Within rVV10, Sn4C3Ge [R3m] is found to have a ΔEf of 0.75 eV atom⁻¹. Within PBEsol, ordered GaAs0.8Sb0.2 [I-4m2] is found to have an average volume per atom of 23.8 Å^3/atom. V7AgO12 [C2/m] was studied in PBE+U, where its average volume per atom equals 10.8 Å^3/atom. Pt2AgCuAl12 [P3m1] (at 20 GPa) was studied in rev-vdW-DF2, where its electronic DOS in a window of about ±0.4 eV centered on the Fermi energy equals 0.315 states/eV per atom. Pt3PdGeSi3 [Pm] was studied in SevenNet-l3i5 (machine-learned potential), where its ΔEf equals -0.61 eV atom⁻¹. Within PBE, GaB2As2Sb [P3m1] is found to have an average volume per atom of 18.7 Å^3/atom. Within HSE06@PBE, K5AgS3 [P-62m] is found to have a calculated band-gap energy of 2.11 eV. In the lab, InS (orthorhombic, Pnnm) shows an electron mass of 0.4 m_e. InS [C2/m] was studied in rev-vdW-DF2, where its electron band mass equals 0.26 m0. When Si (Fd-3m) at ambient pressure is measured, the volume is 20.02 Å³/atom (diffraction). Within LDA, R8 Si [R-3] (at 5 GPa) is found to have an average volume per atom of 16.5 Å^3/atom. ordered Na0.5Li0.5CuSe [Immm] (-2% biaxial strain in the (001) plane) was studied in r2SCAN, where its calculated lowest direct bandgap equals 1.023 eV. Zn2HfSnN4 [Pc] (+1.5% uniaxial strain along [010], other dimensions held) was studied in PBE, where its electron band mass equals 0.20 m0. When SrSi2 (I41/amd) is measured, the formation enthalpy is -120.9 kJ/mol (298 K, Knudsen effusion mass spectrometry and weight loss). Within rSCAN, α-SrSi2 (remark: doubtful: it includes the strain energy of another functional's geometry) is found to have a ΔEf of -0.41 eV atom⁻¹.